[hybrid DFT (HSE06)] TiMnPtAl [F4̄3m], Sc on the Ti site, substitution level 1/8: calculated widest gap near the Fermi level = 0.970 eV, calculated gap between filled and empty levels = 0.000 eV
[hybrid DFT (HSE06)] K₂NaInP₂ [C2/c]: calculated widest gap near the Fermi level = 1.910 eV, calculated gap between filled and empty levels = 1.910 eV
[rVV10] Hf₂Sn₂S₅Se₃ [Pm], Cl on the S site (site 2 of 5), substitution level 1/10: calculated widest gap near the Fermi level = 0.649 eV, calculated gap between filled and empty levels = 0.000 eV
[r2SCAN+rVV10] Y₃BiO₆ [R3̄]: calculated widest gap near the Fermi level = 3.104 eV, calculated gap between filled and empty levels = 3.104 eV
[optB88-vdW] ordered CdS₀.₈₇₅Se₀.₁₂₅ [Pmm2]: calculated widest gap near the Fermi level = 0.827 eV, calculated gap between filled and empty levels = 0.827 eV
[hybrid DFT (HSE06)] ordered AlP₀.₅Sb₀.₅ [Cm]: calculated widest gap near the Fermi level = 1.351 eV, calculated gap between filled and empty levels = 1.351 eV
[HSEsol] Ba2SrCaS4 [P2/m], Se substituting for S (next to 3 Ba, 2 Ca and 1 Sr), 25% Se: calculated widest gap near the Fermi level = 2.845 eV, calculated gap between filled and empty levels = 2.845 eV
[r2SCANh] tetragonal STO [I4/mcm], Ba on the Ti site, substitution level 1/8: calculated widest gap near the Fermi level = 1.759 eV, calculated gap between filled and empty levels = 0.571 eV, net spin moment of the cell = 2 μB, largest spin moment on one atom = 0.338 μB; vs expt.: SrTiO3 (perovskite, I4/mcm): band gap = 3.25 eV (single crystal, 8 K, time-gated photoluminescence)
[HISS] CZTSe (Cu₂ZnSnSe₄) [I4̄2m], Ru on the Cu site, substitution level 1/8: calculated widest gap near the Fermi level = 0.567 eV, calculated gap between filled and empty levels = 0.567 eV, net spin moment of the cell = 3 μB, largest spin moment on one atom = 2.145 μB; vs expt.: undoped Cu2ZnSnSe4 (I-4): band gap = 1.0 eV (direct)
[hybrid DFT (HSE06)] W2SSe3 [P3m1], neutral Se-on-S antisite (site 2 of 2), 48-atom cell: calculated widest gap near the Fermi level = 1.167 eV, calculated gap between filled and empty levels = 1.167 eV
[hybrid DFT (HSE06)] Cu2CdGeS2Te2 [C2], I substituting for Te, 1 in 8: calculated widest gap near the Fermi level = 0.581 eV, calculated gap between filled and empty levels = 0.000 eV
[revPBE0] Ca₂AuZn₂As₃ [P6₃/mmc], Sb on the As site (3-fold site), substitution level 1/18: calculated widest gap near the Fermi level = 0.257 eV, calculated gap between filled and empty levels = 0.257 eV